Simulation summary

Crystal	Space group	System	Theory	Remark	Result	measured
(10-10) 2H-AlN surface	-	8.0-Å-thick slab	LDA	-	nearest-neighbor distance averaged over all atoms 1.813 angstrom; film thickness (nucleus to nucleus) 6.149 angstrom; shortest interatomic distance d_min 1.761 angstrom	-
(100) CuV2O6 surface	No. 2	10.4-Å-thick slab	PBEsol	-	total magnetic moment per atom 0.11 μB/atom	-
BaZrGe2	No. 31	-	MACE-MPA-0 (machine-learned potential)	-	min. optical phonon freq. at Γ (imag. as negative) 65.32 cm-1	-
In3GaSe3S	No. 156	substitutional Sb impurity at the S site, (0001) biaxial strain ε∥ = -3% (ordered-cell indexing), 1 of 4 sublattice sites	r2SCAN+D3(BJ)-ATM	doubtful	total magnetic moment per cell 0.360 μB; largest on-site spin moment 0.045 μB	-
(11-20) LaAgZnAs2 surface	No. 156	4.3-Å-thick slab	PBE+D3(BJ)	-	ionization potential 3.85 eV	-
TiVWMoS8	No. 25	-	TPSS	doubtful: it includes the strain energy of another functional's geometry	enthalpy of mixing ΔH_mix from the Pmm2 end members V2WMoS8 and Ti2WMoS8 2.827 meV per atom	-
zinc-blende CdSe	F-43m	-	RPBE	doubtful: it includes the strain energy of another functional's geometry	formation energy per atom -0.57 eV per atom	CdSe (P63mc): formation enthalpy -32.6 kcal/mol, or -0.707 eV/atom (300 K)
hieratite (K2SiF6)	-	neutral vacant K site, supercell of 36 atoms	MS2	-	total magnetic moment per cell 1 μB; largest on-site spin moment 0.035 μB	-
Cd3HgZnSe5	Cm	neutral Zn vacancy, 40-atom cell, from the pure elements	LDA	doubtful: it includes the strain energy of another functional's geometry	formation enthalpy 3.26 eV	-
PdAu	Pm-3m	(110) surface, 13.7 Å film	PBE	-	surface energy γ 1.15 J/m^2	-
BiCu	No. 194	-	r²SCAN	-	a 4.363 angstrom; c-axis length 5.161 angstrom	-
(110) zinc-blende FeN surface	No. 216	6.0-Å-thick slab	PBE	-	surface energy γ 1.37 J/m^2	-
(11-20) Li2NbBiO6 surface	No. 148	5.2-Å-thick slab	HSE06@PBE	-	conduction band minimum below the vacuum level 5.32 eV	-
Hf4C3N	Pm-3m	neutral Hf vacancy (next to 6 C), 32-atom cell	LDA	-	density of states N(E) averaged over approximately EF ± 0.4 eV 0.252 states/eV per atom	-
Hf3ZrO8	No. 121	neutral vacant O site (next to 2 Hf), 24-atom cell, chemical potentials of the pure elements	SevenNet-0 (machine-learned potential)	-	formation enthalpy 6.65 eV	-
(100) LiCoPO4 surface	No. 82	9.5-Å-thick slab	PBEsol	-	ionization potential 5.66 eV	-
(10-10) hexagonal CdTe surface	-	8.1-Å-thick slab	PBE	-	ionization potential 5.33 eV	CdTe (F-43m): ionisation energy 5.9 eV (photoemission threshold)
α-LiGaO2	R-3m	(11-20) surface, 7.2 Å film	LDA	-	ionization potential 6.08 eV	-
hexagonal La2O3	-	neutral vacant La site, supercell size: 30 atoms, chemical potential limit: La-rich	PBE	doubtful: it includes the strain energy of another functional's geometry	formation enthalpy 12.25 eV	-
2H-WSSe	P63mc	sheet, 1 layer	r2SCAN+D3(BJ)	-	theoretical bandgap 1.84 eV	WSSe (P3m1): optical gap 1.89 eV (film, 1 layer, 4 K, reflectance contrast and photoluminescence)
L1₁-ordered PtCu	-	-	PBEsol	-	density of states N(E) averaged over approximately EF ± 0.2 eV 0.446 states/eV per atom; mean Fermi speed 7.171 10⁵ m/s	-
MgGeN2	No. 160	neutral interstitial N, supercell of 28 atoms	PBEsol	-	total magnetic moment per cell 1 μB; largest on-site spin moment 0.258 μB	-
elpasolite K2NaAlF6	-	substitutional Ag impurity at the Na site, 1 out of 4	HSE06@PBE	-	theoretical largest spacing between adjacent energy levels near the Fermi level 6.024 eV; theoretical HOMO-LUMO energy gap ΔEHL 6.024 eV	-
(010) Ta2TiVC4 surface	No. 12	4.6-Å-thick slab	r²SCAN	-	WF 4.02 eV	-
(100) Ba2CaB2O6 surface	No. 12	12.6-Å-thick slab	PW91	-	conduction band minimum below the vacuum level 1.10 eV	-
Bi2Sb4Te9	C2/m	sheet, 2 layers	PBE+D3(BJ)	-	ionization potential 4.75 eV	-
GaAlP2	No. 8	neutral vacant P site (site 3 of 6), supercell of 36 atoms	r²SCAN	-	total magnetic moment per cell 0.924 μB; largest on-site spin moment 0.170 μB	-
SnSeS	P2/m	-	LDA	-	maximum zone-centre phonon frequency ω_max of the modelled cell 304.9 cm-1	-
(0001) GaAs surface	No. 166	6.7-Å-thick slab	PBEsol+D3	-	ionization potential 4.56 eV	GaAs (F-43m): ionisation energy 5.5 eV (photoemission threshold)
GdS	No. 225	-	PBEsol	not the ground state	V/N 21.1 A^3/atom	-
(100) BaNiS2 surface	No. 129	6.5-Å-thick slab	PBEsol	-	surface energy γ 0.74 J/m^2	-
(11-20) InGaN2 surface	No. 156	6.7-Å-thick slab	PBE+D3(BJ)	-	theoretical Eg (direct) 1.058 eV	In0.5Ga0.5N (alloy, wurtzite, P63mc): band gap 1.75 eV (film, 295 K, optical absorption)